{"formula": "HfW5N6", "sg": "C2/m", "xc": "GGA-PBEsol", "near-Fermi-level density of states (DOS, window half-width ≈ 0.4 eV) [states/eV per atom]": 0.419}
{"formula": "ordered NiP₀.₅As₀.₅", "sg": "C2/m, #12", "case": "+2.4% isotropic strain within the (100) plane", "xc": "GGA-PBEsol", "near-Fermi-level density of states (DOS, window half-width ≈ 0.2 eV) [states/eV per atom]": 0.493, "energy relative to the unstrained structure [meV/atom]": 12.33, "mean biaxial stress (tension positive) [GPa]": 6.064}
{"formula": "Ba₂O₆TaTi", "sg": "P4/mmm, #123", "xc": "MS2", "remark": "doubtful: it includes the strain energy of another functional's geometry", "E_form [eV per atom]": -3.18}
{"formula": "niobium stannide", "sg": "Pm-3m, #221", "xc": "r²SCAN", "remark": "doubtful", "average electron speed at the Fermi level [10⁵ m/s]": 3.045}
{"formula": "CuCd", "sg": "Pm-3m", "xc": "optB88-vdW", "remark": "without LO-TO splitting", "highest Γ-point phonon frequency [cm-1]": 163}
{"formula": "ordered CdSe₀.₂₅Te₀.₇₅", "sg": "Pmm2, #25", "xc": "r2SCAN+D3(BJ)", "bulk modulus B_0 [GPa]": 45}
{"formula": "Pt", "sg": "Fm-3m", "case": "at 5 GPa", "xc": "r²SCAN", "volume per atom [A^3/atom]": 15.1, "expt.": "Pt (Fm-3m) at ambient pressure: volume = 15.09 Å³/atom (diffraction)"}
{"formula": "Ge₂N₄Si", "sg": "Cc, #9", "case": "(001) in-plane biaxial strain of +1.5%, no out-of-plane cell relaxation", "xc": "GGA-PBEsol", "mean biaxial stress (tension positive) [GPa]": 7.532}
{"formula": "ordered HfS₁.₆Se₀.₄", "sg": "P-3m1, #164", "xc": "PBE+D3(BJ)", "average electron effective mass [m_0]": 0.54}
{"formula": "cobalt monoselenide", "sg": "P6₃/mmc, #194", "case": "under 1.5 GPa pressure", "xc": "PET-OMat-S (machine-learned potential)", "volume per atom [A^3/atom]": 14.5, "expt.": "CoSe (P63/mmc) at ambient pressure: volume = 15.12 Å³/atom (diffraction)"}
{"formula": "ReS₂Se₂Ta", "sg": "P-6m2, #187", "xc": "PET-OMat-S (machine-learned potential)", "remark": "doubtful: it includes the strain energy of another functional's geometry", "E_form [eV per atom]": -0.51}
{"formula": "Ba₃O₉Ti₂Zr", "sg": "P4mm, #99", "case": "+1.5% isotropic strain within the (001) plane", "xc": "PET-OMAD-S (machine-learned potential)", "energy relative to the unstrained structure [meV/atom]": 5.191, "mean biaxial stress (tension positive) [GPa]": 4.282}
{"formula": "Cd₂S₃Se₂Zn₃", "sg": "R3m, #160", "xc": "GGA-PBEsol", "average electron effective mass [m_0]": 0.11}
{"formula": "GeSi₅", "sg": "Pm, #6", "case": "applied [010]–[001] shear of +2.4%", "xc": "GFN1-xTB (tight binding)", "calculated min. direct gap [eV]": 0.392}
{"formula": "Be₂PtRu", "sg": "P4/mmm, #123", "case": "applied [100]–[001] shear of +2.4%", "xc": "PET-OMAD-S (machine-learned potential)", "energy relative to the unstrained structure [meV/atom]": 1.974, "shear stress τ [GPa]": 2.439}
{"formula": "ordered Ga₀.₅Al₀.₅As", "sg": "P3m1, #156", "xc": "PBE+D3(BJ)", "calculated band gap E_g [eV]": 0.77}
{"formula": "In2Te5", "sg": "I4/m", "case": "+0.75% uniaxial strain along [001]", "xc": "GGA-PBEsol", "volume per atom [A^3/atom]": 33.4, "expt.": "unstrained In2Te5 (C2/c): volume = 35.19 Å³/atom (diffraction)"}
{"formula": "Al₂O₆SrZr", "sg": "R32, #155", "xc": "DFT-LDA", "calculated min. direct gap [eV]": 3.574}
{"formula": "ordered Si₀.₅Ge₀.₅", "sg": "P6₃mc, #186", "case": "-4.5% isotropic strain within the (0001) plane", "xc": "DFT-LDA", "remark": "doubtful: differences from other cells or methods may come from unequal k-meshes, smearings or other settings; without LO-TO splitting", "highest Γ-point phonon frequency [cm-1]": 536, "expt.": "Si0.5Ge0.5 (diamond-type random alloy, Fd-3m): highest zone-centre phonon = 490 cm⁻¹ (film, 300 K, Raman scattering)"}
{"formula": "rutile TiO2", "sg": "P42/mnm", "case": "+1.5% biaxial strain in the (001) plane, other dimensions held", "xc": "GGA-PBE", "remark": "doubtful", "average electron effective mass [m_0]": 0.85, "expt.": "unstrained TiO2 (anatase, I41/amd): electron mass = 1 m_e (single crystal)"}
{"formula": "Sc2LuAlO6", "sg": "R3", "xc": "DFT-LDA", "volume per atom [A^3/atom]": 11.0}
{"formula": "potassium scandium tetrafluoride", "sg": "I-4m2, #119", "xc": "revPBE", "hole conductivity effective mass (directional harmonic mean) [m_0]": 4.532}
{"formula": "AgMo₇", "sg": "C2/m, #12", "case": "+1% isotropic strain within the (001) plane", "xc": "GGA-PBEsol", "first-shell Mo bond distance (max.) [Å]": 3.226, "strain perpendicular to the (001) plane [%]": -0.912}
{"formula": "Al₁₂CrFe", "sg": "Amm2, #38", "xc": "GGA-PBE", "E_form [eV per atom]": -0.15}